Calculated properties

PW91 gives wurtzite CdTe [No. 186] (+0.75% shear strain between [0001] and [1-100]) a calculated band gap of 0.60 eV. Experiment gives CdTe (P63mc) a band gap of 1.47 eV (film, UV-Vis absorption).
DFT-LDA gives CdSiN2 [No. 160] a K_0 of 160 GPa.
PET-MAD-S 1.6 (machine-learned potential) gives ScSi2NbTe8 [No. 8] (-0.75% uniaxial strain along [010]) a volume of 29.3 Å^3/atom.
DFT (PBEsol) gives Ag3SiP7 [No. 11] (remark: doubtful: the gap is so narrow that the bands may be inverted) an effective mass of electrons of 0.31 m_e.
DFT-LDA predicts that an isolated sheet of ordered InSe0.5S0.5 (+4% uniaxial strain in its plane, at right angles to a shortest lattice vector, other dimensions held) has an ionisation energy of 6.23 eV.
DFT (PBEsol) gives LaSm [No. 221] a volume of 33.8 Å^3/atom.
DFT (PBE) gives Re2PbO6 [No. 166] (+2.4% uniaxial strain along [0001]) a uniaxial normal stress (compression negative) of 8.623 GPa.
AM05 gives C14 Laves phase Fe2Ti a magnetic moment per atom of 0.36 μ_B/atom.